Simulation summary

compound  symmetry  case  observed  theory  calculated VBM–CBM gap [eV]
rhombohedral Ga$_{5}$PAs$_{3}$Sb  R3m, No. 160  -  -  r2SCAN0  1.36
monoclinic Ag$_{2}$CO$_{3}$  -  at 12 GPa  Ag2CO3 (P21/m): optical gap 2.36 eV (from a Tauc plot for an indirect gap, at an unstated temperature, by diffuse reflectance, on a powder)  SOGGA11  0.84